Computed values

According to DFT-r2SCAN, Sn2Mn3Se2 [R-3m] has a real part of the relative permittivity at 633 nm of 3.1 and an imaginary dielectric function ε2(633 nm) of 15.
According to r2SCAN+rVV10, UCuCsS3 [Cmcm] has an electric field gradient (EFG) Vzz at cesium nuclei of 7.18 ×10²¹ V/m², a Cs quadrupolar asymmetry parameter ηQ of 0.73, a magnitude of e²qQ/h at the Cs site of 0.596 MHz, a highest ν_NQR(Cs) of 0.120 MHz, an electric field gradient (EFG) Vzz at copper nuclei of 0.78 ×10²¹ V/m² and a Cu quadrupolar asymmetry parameter ηQ of 0.19.
According to DFT-r2SCAN, Zn10Cu2Hf [Fmmm] (remark: metallic, and in good metals electrons carry most of the heat) has a bulk-to-shear modulus ratio of 1.82, a vl of 4.80 km/s, a vt of 2.70 km/s, an average elastic wave velocity vm of 3.01 km/s, a Debye temp. of 371 K and a minimal lattice thermal conductivity (k_min) of 0.98 W/(m K).
According to DFT-r2SCAN, Fe6MnB2 [Immm] has a free-carrier plasma frequency of 2.62 eV, a root-mean-square Fermi velocity of 2.36 ×10⁵ m/s, a product of electrical resistivity ρ and carrier mean free path λ of 20.2 ×10⁻¹⁶ Ω m², a minimum unscreened plasma frequency of 2.34 eV, a maximum plasma energy ħω_p of 2.80 eV and a resistivity scaling figure of merit ρλ for the best axis of 16.8 ×10⁻¹⁶ Ω m².
According to r2SCAN+rVV10, PtBaBr4 [I-4m2] has a magnitude of e²qQ/h at the Br site of 302 MHz and a highest ν_NQR(Br) of 156 MHz.
According to DFT-r2SCAN, Al3Nb4Y2N3 [C2/c] has an Y 4d partial density of states at the Fermi level per eV per Y atom of 0.57, a Nb 4d partial density of states at the Fermi level per eV per Nb atom of 0.80, an Al 3p partial density of states at the Fermi level per eV per Al atom of 0.18 and a N 2p partial density of states at the Fermi level per eV per N atom of 0.098.
According to r2SCAN+rVV10, ZnBa2As2 [Cmc21] has a linear pressure coefficient of Eg of 19.5 meV/GPa, a calculated dE_g/d ln V of -0.68 eV, a calculated volume deformation potential of the minimum direct band gap of -1.29 eV and a K of 34.8 GPa.
At the r2SCAN shifted to the HSE06 gap level, SnPbMg2Rb4 [Amm2] shows a calculated offset of the absorption onset above the band gap of 0.49 eV, a lowest photon energy with direct absorption coefficient α_dir ≥ 10 μm⁻¹ of 1.41 eV, a linear absorption coefficient (direct transitions, 589 nm) of 71 per μm and an ideal solar cell efficiency for a 0.5 μm thick absorber with direct absorption only of 2.3 %.
According to DFT-r2SCAN, RhCr [Pmma] has a real part of the relative permittivity at 633 nm of -7.1 and an imaginary dielectric function ε2(633 nm) of 29.
According to DFT-r2SCAN, Pt9La2Sr [R-3m] has a ħω_p (intraband, unscreened) of 3.10 eV, a smallest eigenvalue of the unscreened plasma frequency tensor of 2.33 eV, a −ε′/ε″ (633 nm) of 0.19, a fraction of incident sunlight absorbed by an opaque specimen of 40 %, a luminous transmittance T_lum for a 10 nm thin film of 23 % and a spectral width of the indefinite-permittivity range of 0.00 eV.
According to r2SCAN+U, VBaF6 [P-1] has a net magnetization of 0.10 T.
At the DFT-r2SCAN level, VNi2Cu [P4/mmm] shows an average volume per atom of 11.3 Å³/atom.
According to DFT-r2SCAN, Mn4Ti3P4 [Immm] has a Ti 3d partial density of states at the Fermi level per eV per Ti atom of 0.87, a Mn 3d partial density of states at the Fermi level per eV per Mn atom of 0.70 and a P 3p partial density of states at the Fermi level per eV per P atom of 0.094.
According to DFT-r2SCAN, InSc2P [R-3m] has a magnitude of e²qQ/h at the In site of 501 MHz, a highest ν_NQR(In) of 83.5 MHz, an electric field gradient (EFG) Vzz at phosphorus nuclei of 0.53 ×10²¹ V/m² and a P quadrupolar asymmetry parameter ηQ of 0.00.
At the DFT-r2SCAN level, Mg2LaCaGe2 [P-3m1] shows a C11 of 123 GPa, a C12 of 31.5 GPa, a C13 of 36.3 GPa, a C33 of 54.8 GPa, a C44 of 52.8 GPa and a C14 of -7.8 GPa.
At the DFT-r2SCAN level, tau-zirconium(IV) hydrogen phosphate shows a hull distance of 2 meV atom⁻¹, a crystal binding energy relative to isolated atoms of 5.51 eV per atom and a crystal density of 2.71 g/cm3. In experiments on Zr(HPO4)2 (α), the density is 2.62 g/cm³.
According to DFT-r2SCAN, Ta7Cu3O19 [P63/m] has a C11 of 256 GPa, a C12 of 259 GPa, a C13 of 116 GPa, a C33 of 441 GPa and a C44 of 76.1 GPa.
At the DFT-r2SCAN level, SnCo10B3 [Fm-3m] shows an electric field gradient (EFG) Vzz at tin nuclei of 0.00 ×10²¹ V/m², an electric field gradient (EFG) Vzz at boron nuclei of 0.19 ×10²¹ V/m², a B quadrupolar asymmetry parameter ηQ of 0.00, a magnitude of e²qQ/h at the B site of 0.188 MHz and a highest ν_NQR(B) of 0.094 MHz.
At the DFT-r2SCAN level, D019 Ir3Mo shows a ratio of absorption cross-section to particle volume for a small sphere suspended in water at wavelengths of 400 to 700 nm of 5.9 μm²/μm³ and a ratio of absorption cross-section to particle volume for a small sphere suspended in water at wavelengths of 700 to 1350 nm of 3.4 μm²/μm³.
At the DFT-r2SCAN level, RuCa3LiO6 [R-3c] shows a shear elastic modulus of 63.6 GPa, a tensile modulus of 161 GPa, a Poisson's ratio (μ) of 0.26, a crystal density of 4.11 g/cm3, a K of 114 GPa and an A^U of 0.11.
At the r2SCAN+rVV10 level, C18H6Ag2N14 [P21/c] shows a crystal density of 2.23 g/cm3.
At the r2SCAN+U level, Fe6MnBa7F34 [C2/m] shows a F 2p orbital occupancy per atom of 5.8 and a band center ε_2p − E_VBM of occupied F states of -4.12 eV.
At the r2SCAN+U level, Cs2Mn(SO4)2·6H2O [P21/c] shows a ΔHf of -1.49 eV per atom.
According to DFT-r2SCAN, AgRu3Y4 [P4/mmm] has a free-carrier plasma frequency of 4.67 eV, a root-mean-square Fermi velocity of 6.13 ×10⁵ m/s, a product of electrical resistivity ρ and carrier mean free path λ of 14.5 ×10⁻¹⁶ Ω m², a minimum unscreened plasma frequency of 4.22 eV, a maximum plasma energy ħω_p of 5.45 eV and a resistivity scaling figure of merit ρλ for the best axis of 11.1 ×10⁻¹⁶ Ω m².
According to r2SCAN+U shifted to the HSE06 gap, MoZnCsF6 [Imma] has a RI at 589 nm (along a) of 1.57, an index of refraction along b at a wavelength of 589 nm of 1.55 and an index of refraction along c at a wavelength of 589 nm of 1.56.
According to r2SCAN+U, A-site-ordered perovskite Fe4Cu3LaO12 has an electric field gradient (EFG) Vzz at lanthanum nuclei of 0.00 ×10²¹ V/m², an electric field gradient (EFG) Vzz at copper nuclei of -14.5 ×10²¹ V/m², a Cu quadrupolar asymmetry parameter ηQ of 0.18, a magnitude of e²qQ/h at the Cu site of 77.0 MHz, a highest ν_NQR(Cu) of 38.7 MHz and an electric field gradient (EFG) Vzz at iron nuclei of -0.134 ×10²¹ V/m².
At the DFT-r2SCAN level, RbBF4 [Cmcm] shows an average volume per atom of 18.0 Å³/atom. Experimentally, RbBF4 (Pnma) has a volume of 15.61 Å³/atom (diffraction).
At the DFT-HSE06 level, InNa6F12 [R-3] shows a calculated band-gap energy of 3.11 eV.
At the DFT-r2SCAN level, PdTiHf4 [P4/mmm] (remark: metallic, and in good metals electrons carry most of the heat) shows a bulk-to-shear modulus ratio of 3.59, a vl of 3.50 km/s, a vt of 1.58 km/s, an average elastic wave velocity vm of 1.78 km/s, a Debye temp. of 195 K and a minimal lattice thermal conductivity (k_min) of 0.50 W/(m K).
According to DFT-r2SCAN, Nb4FeGa [P4/mcc] has a nearest-neighbour spacing d(Fe–Fe) of 2.52 Å, a nearest-neighbour spacing d(Ga–Ga) of 2.52 Å and a NN Nb–Fe separation of 2.62 Å.
According to DFT-r2SCAN, Ac2AsH2Cl [P-3m1] has a magnitude of e²qQ/h at the Cl site of 2.44 MHz and a highest ν_NQR(Cl) of 1.22 MHz.
According to r2SCAN+rVV10 shifted to the HSE06 gap, CdK6Br8 [Fm-3m] has a lowest photon energy with direct absorption coefficient α_dir ≥ 10 μm⁻¹ of 5.41 eV, a linear absorption coefficient (direct transitions, 589 nm) of 0.00 per μm and an ideal solar cell efficiency for a 0.5 μm thick absorber with direct absorption only of 0.0 %.